First-principles data

Within r²SCAN, MnAg5 [Amm2] (remark: not the ground state) is found to have a volume of 17.1 Å³ per atom.
Within GGA-PBEsol, tetragonal ZrPt5Co2 [#139] is found to have a volume of 14.5 Å³ per atom.
post-perovskite MgGeO3 [Cmcm] (-1% biaxial strain in the (100) plane) was studied in PET-OMAD-S (machine-learned potential), where its volume equals 9.0 Å³ per atom. As measured, unstrained MgGeO3 (C2/c) has a volume of 10.88 Å³/atom (293 K, diffraction).
monoclinic Y4CuO7 [#12] was studied in r²SCAN, where its volume equals 12.9 Å³ per atom.